First-principles data

perovskite HoCoO3 by PBE+U → a 5.470 Å, lattice constant b 7.397 Å, length of lattice vector c 5.149 Å [experiment: a = 5.416, b = 7.375, c = 5.144 Å (diffraction, on the paper's own axes)]
C15 TaV2 by revPBE → a 7.166 Å [experiment: a = 7.16 Å (diffraction)]
rocksalt ZrC (Fm-3m) by BEEF-vdW → a 4.712 Å [experiment: a = 4.69 Å (face-centred cubic)]
triclinic CuWO4 by rVV10 → a 4.745 Å, lattice constant b 4.953 Å, length of lattice vector c 5.974 Å, lattice angle α 87.71 °, β 82.37 °, unit-cell parameter γ 87.07 ° [experiment: a = 4.709, b = 5.845, c = 4.884 Å (triclinic cuproscheelite, powder x-ray diffraction, on the paper's own axes)]
Sr2PbO4-type Cd2SnO4 by hybrid DFT (HSE06) → a 5.569 Å, lattice constant b 9.968 Å, length of lattice vector c 3.194 Å [experiment: a = 5.546, b = 9.888, c = 3.193 Å (diffraction, on the paper's own axes)]
tetragonal KAg2PS4 (I-42m) by PBE+D3 → a 6.596 Å, length of lattice vector c 8.070 Å [experiment: a = 6.647, c = 8.169 Å (diffraction)]
tetragonal FeTe (P4/nmm) by BLYP (remark: it relaxed far from the starting structure) → a 4.030 Å, length of lattice vector c 14.272 Å [experiment: a = 3.821, c = 6.269 Å (tetragonal)]
double perovskite Cs2TlAgBr6 by AM05 → a 11.123 Å [experiment: a = 11.08 Å]
tetragonal Na5Al3F14 (P4/mnc) by DFT (LDA) → a 6.841 Å, length of lattice vector c 10.176 Å [experiment: a = 7.014, c = 10.402 Å (chiolite, single crystal, 298 K, X-ray diffraction)]
cubic SiB6 by r2SCAN+D3 (remark: D3 may have made this false) → a 4.115 Å [experiment: a = 4.13 Å (diffraction)]
Nb2AlC MAX phase by r2SCANh → a 3.100 Å, length of lattice vector c 13.907 Å [experiment: a = 3.1, c = 13.8 Å (MAX phase)]
tetragonal RbPb2Br5 (I4/mcm) by DFT (LDA) → a 8.212 Å, length of lattice vector c 13.958 Å [experiment: a = 8.445, c = 14.593 Å (tetragonal (NH4)Pb2Br5 type, 300 K, synchrotron X-ray powder diffraction)]
cubic Laves phase LaPt2 by DFT (r2SCAN) → a 7.817 Å [experiment: a = 7.774 Å (diffraction)]
YRh2 (Fd-3m) by PBE+D3 → a 7.466 Å [experiment: a = 7.489 Å (C15 (MgCu2 type))]
cubic YbCd6 (I23) by revPBE+D3 → a 15.419 Å [experiment: a = 15.638 Å (diffraction)]
monoclinic Cs2CO3 (P2_1/c) by vdW-DF2 → a 6.310 Å, lattice constant b 10.679 Å, length of lattice vector c 8.007 Å, β 96.42 °